Task: estimate the r²SCAN result for O substituting for N (site 2 of 2) in delta-MoN (P63mc) (12.5% O).
Answer: density of electronic states g(E) within roughly 0.4 eV on either side of the Fermi level 0.358 states/eV per atom

Task: estimate the rev-vdW-DF2 result for an ultrathin sheet of rhombohedral GeSb₂Te₄ (R3m, rhombohedral) (1L).
Answer: hole conductivity effective mass (directional harmonic mean) 0.321 m0

Task: estimate the HSE result for a (110) surface slab of InAs (approximately 11 Å thick, with Sb on the outermost As sites).
Answer: calculated smallest direct gap 1.087 eV

Task: estimate the MACE-MPA-0 (machine-learned potential) result for tetragonal TiHfSr₂O₆ (I4/m, tetragonal).
Answer: V/N 13.1 Å³/atom

Q: What does GGA-PBE give for the (112̄0) face of trigonal AlIn₂P₂As (P3m1, trigonal) (d_slab = 8.3 Å)?
A: The VBM depth below vacuum is 5.30 eV.

Task: estimate the HSE result for Br(Te) (next to 2 Mo and 1 W) in a sheet of ordered W₀.₅Mo₀.₅Te₂ (6.25% Br-doped).
Answer: work function Φ 3.50 eV

Q: What does PET-OMAD-S (machine-learned potential) give for rhombohedral Sn₂HfCdAu₂ (R3m, rhombohedral)?
A: The heat of formation is -0.28 eV atom⁻¹.

Task: estimate the MACE-MPA-0 (machine-learned potential) result for A-type Lu₂O₃.
Answer: V/N 12.7 Å³/atom
As measured, Lu2O3 (I213) has a volume of 13.94 Å³/atom (diffraction).

Q: What does GGA-PBEsol give for orthorhombic TiHfN (Pmn2₁, orthorhombic)?
A: The density of electronic states g(E) within roughly 0.2 eV on either side of the Fermi level is 0.459 states/eV per atom.

Task: estimate the r²SCAN result for the (11-20) surface of SnSi2Ge3 (P3m1) (4.0 Å film, hydrogen-capped).
Answer: CBM depth below vacuum 2.82 eV

Q: What does GGA-PBE give for the (101) face of tetragonal Mn₂CsP₂ (I4/mmm, tetragonal) (d_slab = 7.4 Å)?
A: The average nearest-neighbour interatomic distance is 2.514 Å, the z_max − z_min of the slab's atomic positions is 6.130 Å and the smallest interatomic separation is 2.215 Å.

Q: What does GGA-PBE give for GaAl2 (C2/m)?
A: The density of electronic states g(E) within roughly 0.2 eV on either side of the Fermi level is 0.396 states/eV per atom.

Task: estimate the PBE+D3(BJ) result for Bi4S5Te (C2/m).
Answer: avg. distance from S to its 3 NNs 2.797 Å

Task: estimate the PET-OMat-S+D3(BJ) (machine-learned potential) result for an ultrathin sheet of rhombohedral BiYSSe₂ (R3m, rhombohedral) (1L).
Answer: cleaving energy 0.36 J/m2

Task: estimate the LDA+SOC result for an ultrathin sheet of rhombohedral ordered AlTe₀.₅Se₀.₅ (R3m, rhombohedral) (2 monolayers) (remark: doubtful).
Answer: CBM depth below vacuum 4.31 eV

Q: What does PET-OMAD-S (machine-learned potential) give for Pd4SiGe3 (R3)?
A: The frequency of the highest optical mode at Γ in the computed cell is 305.6 cm-1 and the PdSi–PdGe mixing energy (P213 endmembers as reference) is 4.159 meV/atom.

Task: estimate the PBE+D3(BJ) result for rhombohedral P₄Te₃ (R3̄m, rhombohedral).
Answer: a 3.800 Å and unit-cell parameter c 35.92 Å

Q: What does GGA-PBE give for the (112̄0) face of rhombohedral ordered AlP₀.₂As₀.₈ (R3m, rhombohedral) (d_slab = 8.0 Å)?
A: The VBM depth below vacuum is 5.42 eV.

Q: What does GGA-PBE give for LaAu2 (Imma)?
A: The density of electronic states g(E) within roughly 0.4 eV on either side of the Fermi level is 0.729 states/eV per atom.

Task: estimate the PET-OMat-S (machine-learned potential) result for tetragonal ordered CoSi₀.₅Ge₀.₅ (P4/mmm, tetragonal).
Answer: CoSi–CoGe mixing energy (Pm3̄m endmembers as reference) 36.87 meV/atom

Q: What does PET-OMat-S (machine-learned potential) give for a neutral Na vacancy in Na2Ti2Sb2O (I4/mmm) (35-atom cell, from the pure elements)?
A: The E_f is 0.70 eV.

Task: estimate the r²SCAN result for monoclinic Ge₂BiSbTe₅ (Cm, monoclinic).
Answer: calculated smallest direct gap 0.291 eV

Task: estimate the GGA-PBEsol result for the (100) surface of NbCrN (P4/nmm) (6.0 Å film).
Answer: work function Φ 3.97 eV

Task: estimate the HSE06@PBE result for MgCdTe2 (P3m1).
Answer: calculated smallest direct gap 1.946 eV

Q: What does DFT-LDA give for the (110) face of alpha-Ta (d_slab = 13.9 Å) (remark: doubtful: it includes the strain energy of another functional's geometry)?
A: The surface energy is 2.74 J/m2.
In experiments on Ta (Im-3m), the mean surface energy is 2.5 J/m² (solid at melting point).

Task: estimate the GGA-PBEsol result for neutral C(N) (site 1 of 2) in trigonal Ta₆CN₂ (P312, trigonal) (supercell size: 27 atoms, reference: pure elements).
Answer: E_f 1.32 eV

Q: What does PBE+D3(BJ) give for Al2SeS (R3m)?
A: The a is 3.637 Å and the unit-cell parameter c is 47.96 Å.

Task: estimate the GGA-PBEsol result for an ultrathin sheet of HAlO₂.
Answer: CBM depth below vacuum 1.39 eV

Q: What does GGA-PBEsol give for the (100) face of tetragonal In₃As₂Sb (I4̄m2, tetragonal) (d_slab = 8.9 Å)?
A: The VBM depth below vacuum is 4.70 eV.

Task: estimate the SevenNet-0 (machine-learned potential) result for orthorhombic Zr₂HfC₃ (Immm, orthorhombic).
Answer: heat of formation -0.91 eV atom⁻¹

Q: What does DFT-LDA give for I substituting for Se (next to 3 Bi) in a sheet of Bi3SbSe3Te3 (1 in 6)?
A: The work function Φ is 4.61 eV.

Task: estimate the GGA-PBE result for neutral V(Te) in Te-I (supercell size: 27 atoms, reference: pure elements) (remark: doubtful: it includes the strain energy of another functional's geometry).
Answer: E_f 0.29 eV
Measurements on Te (P3121) find a vacancy formation energy of 0.8 eV (single crystal, approximate, from quenched-in acceptor concentration attributed to vacancies, quenching).